[PET-OMAD-S (machine-learned potential)] L12 SnPd3: V/N = 15.7 Å³/atom; vs measured: volume = 15.61 Å³/atom (diffraction)
[WC] bcc Ta: V/N = 17.7 Å³/atom; vs measured: volume = 18.06 Å³/atom (diffraction)
[r2SCAN meta-GGA] ZrHfBSi [No. 123]: V/N = 16.9 Å³/atom
[DFT-LDA] SnSi5 [I-4m2]: V/N = 21.9 Å³/atom
[DFT (PBE)] SnSi3 [No. 156], (0001) plane strained biaxially by +1%: V/N = 24.3 Å³/atom
[r2SCAN meta-GGA] hcp Y [P63/mmc]: V/N = 33.5 Å³/atom; vs measured: volume = 33.79 Å³/atom (diffraction)
[PET-OMAD-S (machine-learned potential)] PdNiSc2Sb2 [No. 115]: V/N = 19.6 Å³/atom
[DFT-LDA] IrAsSe [No. 198]: V/N = 17.2 Å³/atom
[DFT (PBEsol)] CaF2 [Fm-3m]: V/N = 13.3 Å³/atom; vs measured: volume = 13.58 Å³/atom (diffraction)
[DFT (PBE)] L10 PtPd: V/N = 15.4 Å³/atom
[PET-OMAD-S (machine-learned potential)] Sr3BaCl8 [No. 221]: V/N = 28.5 Å³/atom
[DFT (PBEsol)] ZnHgBeTe3 [No. 156]: V/N = 28.0 Å³/atom
[GFN1-xTB (tight binding)] BN [Fmm2], +3% biaxial strain in the (010) plane: V/N = 9.8 Å³/atom; vs measured: unstrained BN (F-43m): volume = 5.91 Å³/atom (diffraction)
[DFT (PBEsol)] Al2GaN3 [No. 119]: V/N = 10.8 Å³/atom
[RPBE] AlScN2 [No. 156]: V/N = 12.8 Å³/atom
[DFT (PBE)] ZrAl2 [P6/mmm]: V/N = 18.1 Å³/atom